Formula & Space group & System & Theory & Result & expt. \\
\hline
wilkmanite (Ni3Se4) & C2/m & S substituting for Se (5-fold site), 12.5% S & LDA & density of electronic states g(E) within roughly 0.4 eV on either side of the Fermi level 0.636 states/eV per atom & - \\
delafossite CuRhO$_{2}$ & #166 & (11$\bar{2}$0) surface, film thickness 9.2 Å & r2SCAN & calculated band gap E$_{g}$ 0.2 eV & CuRhO2 (R-3m): optical gap = 1.9 eV (roughly, at an unstated temperature, by diffuse reflectance, on a powder) \\